{"formula": "larnite (Ca₂SiO₄)", "xc": "PBEsol ΔSCF, scaled to measurement", "estimated E_abs (Ce³⁺, lowest 4f→5d) [eV]": 3.39}
{"formula": "AgMg₃Te₄", "sg": "P4̄3m", "case": "start: r²SCAN", "xc": "G0W0@r2SCAN", "quasiparticle residue ZF at the Fermi surface in G₀W₀ starting from r2SCAN": 0.58, "band narrowing at EF from r2SCAN to G0W0 [%]": -5, "G0W0 occupied bandwidth (r2SCAN starting point) [eV]": 3.83}